Computed values

Task: estimate the PBEsol result for σ-AlTa2 in P42/mnm (at 2.5 GPa).
Answer: atomic volume 16.4 Å³ per atom

Task: estimate the PBE result for monoclinic Al3Cu in C2/m.
Answer: atomic volume 15.2 Å³ per atom

Task: estimate the PBE result for tetragonal ordered Hf0.75Ti0.25N in I4/mmm (-1.2% biaxial strain in the (001) plane).
Answer: atomic volume 11.0 Å³ per atom

Q: What does SevenNet-0 (machine-learned potential) give for rhombohedral BiO3Sc in R3m (at 5 GPa)?
A: The atomic volume is 14.2 Å³ per atom.
As measured, BiO3Sc (C2) at ambient pressure has a volume of 13.73 Å³/atom (diffraction).